Simulation summary

DFT (PBE) gives CoCu in R-3m a net magnetization of 0.79 Bohr magnetons per atom.
DFT (PBEsol) predicts that CuMnSb in I-4m2 (+2.25% biaxial strain in the (110) plane, other dimensions held) has a net magnetization of 0.00 Bohr magnetons per atom.
In the lab, MnRh2Ge (Fm-3m) shows a saturation moment per atom of 1.155 μB (saturation magnetisation). AM05 predicts that full-Heusler MnRh2Ge has a net magnetization of 1.16 Bohr magnetons per atom.
DFT (PBEsol) predicts that Mn3Co6In2Sb in P-3m1 has a net magnetization of 1.20 Bohr magnetons per atom.
PBE+D3(BJ) predicts that WReSe3Te in Imm2 has a net magnetization of 0.09 Bohr magnetons per atom.
DFT (PBE) gives NbV2O6 in P-3m1 (on the lattice of NbZr2O6) a net magnetization of 0.33 Bohr magnetons per atom.
DFT-LDA gives SrCo2 in Fd-3m a net magnetization of 0.73 Bohr magnetons per atom.
DFT (PBE) predicts that IrCoCuAl in F-43m has a net magnetization of 0.28 Bohr magnetons per atom.
DFT (PBEsol) predicts that Co2Ge in Pnma has a net magnetization of 0.26 Bohr magnetons per atom.
DFT-LDA predicts that MnFePdNi5 in P4/mmm (-2.25% biaxial strain in the (001) plane, other dimensions held) has a net magnetization of 1.11 Bohr magnetons per atom.
DFT (PBEsol) predicts that Cu2NCl in P3m1 has a net magnetization of 0.16 Bohr magnetons per atom.
DFT-LDA predicts that V3MoO6 in R3 (in the Nb3MoO6 lattice) (remark: doubtful) has a net magnetization of 0.31 Bohr magnetons per atom.
DFT-LDA gives RuPd2Co3Si3 in Amm2 (+2.25% shear, axes [001] and [100]) a net magnetization of 0.07 Bohr magnetons per atom.
DFT (PBEsol) predicts that CeNi5 in P6/mmm (at a pressure of 12 GPa, Cccm input geometry) has a net magnetization of 0.10 Bohr magnetons per atom.
In experiments on unstrained MnFe2Al (L2_1, Fm-3m), the saturation moment per atom is 0.395 μB. DFT (PBEsol) predicts that Heusler MnFe2Al (ε_[110] = +0.8%, uniaxial) (remark: not the ground state) has a net magnetization of 0.51 Bohr magnetons per atom.
DFT (PBE) gives β-Mn2V2O7 (ε_[100] = +3%, uniaxial) a net magnetization of 0.91 Bohr magnetons per atom.
rSCAN gives Mn3NiN in P-4m2 a net magnetization of 0.00 Bohr magnetons per atom.
DFT (PBE) predicts that Cu2CoMnO4 in I-4m2 has a net magnetization of 0.57 Bohr magnetons per atom.
DFT (r2SCAN) predicts that RhCoNi2 in C2/m has a net magnetization of 1.07 Bohr magnetons per atom.
DFT-LDA gives NaMnO2 in P-1 ((001) biaxial strain, ε = -3.6%) a net magnetization of 0.00 Bohr magnetons per atom.
DFT (PBEsol) gives Fe3PdN in Pm-3m a net magnetization of 1.59 Bohr magnetons per atom.
DFT (PBEsol) gives FeNiSbI in P3m1 a net magnetization of 0.28 Bohr magnetons per atom.
PBE+U gives Eu2SrTi3O9 in P6_3/mmc a net magnetization of 0.93 Bohr magnetons per atom.
optB88-vdW predicts that Sr3Ru2O7 in I4/mmm has a net magnetization of 0.31 Bohr magnetons per atom.